Calculated properties

- AgP2BiSe6 (R-3): r²SCAN+rVV10 calculated bandgap 1.63 eV; vs experimental value: band gap 1.4 eV (powder, 295 K, diffuse reflectance)
- Ag3Al4 (R-3m), (11-20) surface, 7.4 Å film: PET-MAD-S 1.6 (machine-learned potential) specific surface energy 1.05 J/m2
- rhombohedral NbCu3S3Se (R3m, #160), point defect Co_Cu, 1 out of 12: GGA-PBEsol (remark: doubtful) calculated largest gap near EF 0.704 eV
- InAuZrTe3 (Cmcm), (010) surface, 22.4 Å film: r²SCAN average nearest-neighbor distance 2.873 Å, separation of the film's two opposite outermost atomic planes 21.78 Å, minimum distance between any two atoms 2.709 Å
- rhombohedral Ag2Au2Mg3 (R-3m, #166): GGA-PBEsol V/N 17.4 Å³/atom
- monoclinic In6TeS2Se3 (Cm, #8), point defect V_S^{×} (site 2 of 2), 36-atom host supercell, chemical potentials taken from the elemental phases: HSE06+D3(BJ) (remark: doubtful: it includes the strain energy of another functional's geometry) formation energy E_f 3.13 eV
- orthorhombic GaMnMg2N4 (Pmn2_1, #31), point defect V_N^{×} (site 3 of 3), 32-atom host supercell: GGA-PBEsol net spin magnetisation per cell 9 Bohr magnetons, maximum local spin moment 2.086 Bohr magnetons
- (010) monoclinic Ba2N2At surface (C2/c, #15), d_slab = 6.6 Å: HSE calculated bandgap 0.00 eV
- monoclinic CdPb4Se2Te3 (Cm, #8), point defect S_Se (next to 3 Cd and 3 Pb), 1 out of 6: r²SCAN substitution energy E_sub 0.09 eV
- (010) orthorhombic TlCs2As surface (Amm2, #38), d_slab = 5.6 Å: GGA-PBEsol ionization energy 1.76 eV
- (11-20) rhombohedral Bi2SrLi4 surface (R-3m, #166), d_slab = 4.8 Å: HSE12+SOC (remark: doubtful: it includes the strain energy of another functional's geometry) specific surface energy 0.52 J/m2
- (110) tetragonal Pt2Ta surface (I4/mmm, #139), d_slab = 11.9 Å: HSE03+SOC DOS near EF (about ±0.2 eV) 0.418 states/eV per atom